DFT results

| formula | space group | system | theory | mean atomic volume [Å³ per atom] | observed |
|---|---|---|---|---|---|
| hexagonal NpCl3 | No. 176 | - | r2SCAN | 25.6 | volume = 25.36 Å³/atom (diffraction) |
| rhombohedral AgBC4PN3 | No. 160 | - | HSE06 | 20.9 | - |
| hexagonal CrMoP2 | No. 187 | P-6m2 order with 12% unlike pairs | r2SCAN | 13.3 | - |
| monoclinic NiCuSn2 | No. 11 | - | HSE06 | 17.1 | - |
| tetragonal Co2Ni9As | No. 123 | -1.6% biaxial strain in the (001) plane | PBEsol | 10.5 | - |
| baddeleyite-type ScOF | - | - | r2SCAN | 11.5 | volume = 11.46 Å³/atom (diffraction) |
| triclinic C16H24B2P2 | No. 2 | - | rVV10 | 9.3 | volume = 9.55 Å³/atom (99 K, diffraction) |
| tetragonal UCoGa5 | No. 123 | - | HISS | 16.8 | volume = 17.21 Å³/atom (diffraction) |
| monoclinic KAuCl4 | No. 15 | - | r2SCAN | 27.8 | KAuCl4 (P21/c): volume = 27.61 Å³/atom (diffraction) |
| hexagonal LaCuS2 | No. 194 | - | PBEsol | 28.7 | LaCuS2 (P21/c): volume = 20.86 Å³/atom (diffraction) |
| cubic perovskite CsPbCl3 | - | +1% uniaxial strain along [110] | r2SCAN | 36.6 | unstrained CsPbCl3 (Pm-3m): volume = 35.22 Å³/atom (diffraction) |
| hexagonal SrCoCu4 | No. 187 | - | PET-OMat-S (machine-learned potential) | 15.6 | - |